DFT results

compound	symmetry	system	method	remark	result	experiment
tetragonal Pd$_{5}$HgSb	P4/mmm	-	DFT-r2SCAN	-	elastic shear modulus 41 GPa; Young's modulus of elasticity 111 GPa	-
trigonal NiAuBi$_{2}$	P$\bar{3}$m1	(01$\bar{1}$1) surface plane, nonmagnetic calculation	DFT-r2SCAN	-	surface energy γ 0.67 J m-2	-
monoclinic La$_{12}$Y$_{11}$ScO$_{24}$(O$_{2}$)$_{12}$	Cm	(1 0 0) surface plane	DFT-r2SCAN	-	surface energy γ 0.95 J m-2	-
monoclinic AsS$_{2}$	P2$_{1}$	-	DFT-HSE06	-	calculated band-gap energy 2.06 eV	-
tetragonal BaSn$_{2}$Bi	P4/mmm	-	r²SCAN+rVV10	-	net magnetic moment μ 0.00 μ_B/atom	-
orthorhombic YCrO$_{3}$	-	(1 2 1) surface plane	r²SCAN+U	-	surface energy γ 1.71 J m-2	-
Sr2AuSb	Fm-3m	-	DFT-r2SCAN	-	calculated density 6.69 g/cm³; energy relative to competing phases 15 meV/atom; atomization energy per atom 3.45 eV atom⁻¹	-
orthorhombic BaIn$_{2}$Se$_{4}$	Fddd	-	r²SCAN+rVV10	-	calculated density 5.19 g/cm³; energy relative to competing phases -35 meV/atom; atomization energy per atom 3.87 eV atom⁻¹	-
monoclinic La$_{2}$Ti$_{2}$O$_{7}$	P2$_{1}$	Pd atom occupying a Ti lattice site (Pd$_\text{Ti}$)	the study of a defect (r²SCAN, against HSE06's band edges)	-	mid-gap defect formation energy in the most favourable chemical-potential limit 0.90 eV	-
Ta3Rh	Pm-3n	(111) surface	DFT-PBEsol	-	surface energy γ 2.99 J m-2	-
monoclinic Sc$_{6}$N$_{5}$H	C2/m	-	DFT-r2SCAN	-	E$_{form}$ -1.92 eV atom⁻¹	-
triclinic AgIn$_{12}$V$_{3}$O$_{28}$	P1	-	DFT-r2SCAN	-	net magnetic moment μ 0.00 μ_B/atom	-
orthorhombic Hf$_{2}$ZrNi$_{4}$Si$_{4}$	Immm	-	DFT-PBEsol	-	calculated density 8.72 g/cm³; energy relative to competing phases -14 meV/atom; total density of states (TDOS) at E$_{F}$ 0.18 per eV per atom	-
AgSc8In7F48	R-3	-	DFT-r2SCAN	-	calculated band-gap energy 1.59 eV	-
triclinic CuTi$_{4}$V$_{7}$O$_{28}$	P1	-	DFT-r2SCAN	-	bulk modulus B 46 GPa	-
trigonal PbCd$_{2}$Cl$_{6}$	P$\bar{3}$1m	-	DFT-r2SCAN	-	elastic shear modulus 12 GPa; Young's modulus of elasticity 32 GPa	-
monoclinic AgRhTe$_{4}$	P2/m	-	r²SCAN+rVV10	-	calculated density 7.62 g/cm³; energy relative to competing phases 29 meV/atom; atomization energy per atom 3.41 eV atom⁻¹; total density of states (TDOS) at E$_{F}$ 0.33 per eV per atom	-
wurtzite MgTe	P63mc	-	G0W0 with spin-orbit coupling	-	calculated band-gap energy 3.88 eV	band gap 3.49 eV (β, wurtzite, direct)
triclinic Sr$_{7}$PbRh$_{8}$Te$_{8}$O$_{48}$	P1	-	DFT-HSE06	-	calculated band-gap energy 1.88 eV	-
monoclinic Bi$_{2}$(SeO$_{3}$)$_{2}$(SeO$_{4}$)	C2/c	-	derived from HSE06, and from the study of self-trapping (r²SCAN+rVV10, with the carrier's self-interaction removed), with any spin-orbit correction	-	calculated band gap (including any spin-orbit correction) minus the self-trapped hole level depth 2.76 eV	-
monoclinic Nb$_{2}$O$_{5}$	C2	-	DFT-r2SCAN	no self-trapped carrier was found	E$_{ST}$ (electron) 0.00 eV; energy gain from electron self-localization on a metal or metalloid atom 0.00 eV	-
orthorhombic BaLaGa$_{3}$O$_{7}$	Cmm2	(0 2 1) surface plane	DFT-r2SCAN	may be polar	surface energy γ 1.15 J m-2	-
triclinic Gd$_{4}$Zr$_{3}$O$_{12}$	P$\bar{1}$	-	DFT-r2SCAN	-	volume 13.7 Å3/atom	-
tetragonal Tl$_{4}$CdI$_{6}$	P4/mnc	-	DFT-HSE06	-	calculated band-gap energy 2.62 eV	optical gap 2.8 eV (at an unstated temperature)
monoclinic AgCuCdSiS$_{4}$	Pc	-	DFT-r2SCAN	-	elastic shear modulus 23 GPa; Young's modulus of elasticity 62 GPa	-
monoclinic Li$_{3}$La$_{2}$(BO$_{3}$)$_{3}$	P2$_{1}$/c	(1 0 0) surface plane	DFT-r2SCAN	-	VBM depth below vacuum 5.09 eV	-
tetragonal Ca$_{3}$Mg	P4/mmm	-	DFT-r2SCAN	-	calculated density 1.61 g/cm³; energy relative to competing phases 15 meV/atom; atomization energy per atom 2.02 eV atom⁻¹; total density of states (TDOS) at E$_{F}$ 1.02 per eV per atom	-
tetragonal Ti$_{2}$Ga$_{3}$	P4/m	-	DFT-r2SCAN	-	E$_{form}$ -0.51 eV atom⁻¹	-
tetragonal CaPtAl$_{6}$	P4/mmm	(0 0 1) surface plane	DFT-r2SCAN	-	work function Φ 3.42 eV	-
Mn6Co5Ge	P3m1	-	DFT-r2SCAN	-	elastic shear modulus 103 GPa; Young's modulus of elasticity 255 GPa	-
orthorhombic AlAsO$_{3}$	Pnma	(1 0 1) surface plane	band alignment in G0W0 (on r²SCAN's bands)	-	G₀W₀ ionisation potential (IP) 7.40 eV; one-shot GW electron affinity at the most stable facet 2.03 eV	-
monoclinic ZnNi$_{7}$B$_{16}$O$_{32}$	C2	-	r²SCAN+U	-	calculated density 4.47 g/cm³; energy relative to competing phases 8 meV/atom	-